Calculated properties

Al4FeMn3 in P4/mmm, +3% (110) biaxial strain; v2-sregTM; total magnetic moment per atom 0.87 μB/atom
corundum-type V2O3 in R-3c, -3.6% biaxial strain in the (10-10) plane, other dimensions held; PBEsol; total magnetic moment per atom 0.40 μB/atom
AlNiRuMn in F-43m; WC; total magnetic moment per atom 0.99 μB/atom
ordered CaMnSn0.75Ge0.25 in I4mm; HSEsol (remark: not the ground state); total magnetic moment per atom 1.59 μB/atom
AlCoGe in P4/nmm; PBEsol; total magnetic moment per atom 0.13 μB/atom
thortveitite-type Mn2As2O7; PBEsol (remark: not the ground state); total magnetic moment per atom 0.91 μB/atom
CdMn2SnO6 in R3; LDA; total magnetic moment per atom 0.80 μB/atom
MnRh in Pm-3m; r2SCAN+rVV10; total magnetic moment per atom 2.06 μB/atom
Pt3Co in C2/m, +3.6% biaxial strain parallel to (001), zero out-of-plane strain; HSE06; total magnetic moment per atom 0.87 μB/atom [measured: unstrained Co0.25Pt0.75 (Pm-3m): saturation moment per atom = 0.7 μB]
Ir2Ni in P-3m1, same cell size and shape as RuIr2; SCAN+rVV10; total magnetic moment per atom 0.28 μB/atom
CuSrBr4 in I4/mcm; r2SCAN; total magnetic moment per atom 0.17 μB/atom
FeZnSn2O6 in R3; PBEsol+SOC; total magnetic moment per atom 0.41 μB/atom